Simulation summary

crystal & symmetry & system & functional & net magnetization [Bohr magnetons per atom] & experimental value \\
\hline
cubic perovskite barium ruthenate & - & using the SrRuO3 cell parameters & PW91 & 0.29 & unstrained BaRuO3 (3C cubic perovskite, Pm-3m): saturation moment per atom 0.16 μB \\
thulium & P6_3/mmc & - & WC & 1.06 & saturation moment per atom 7.14 μB \\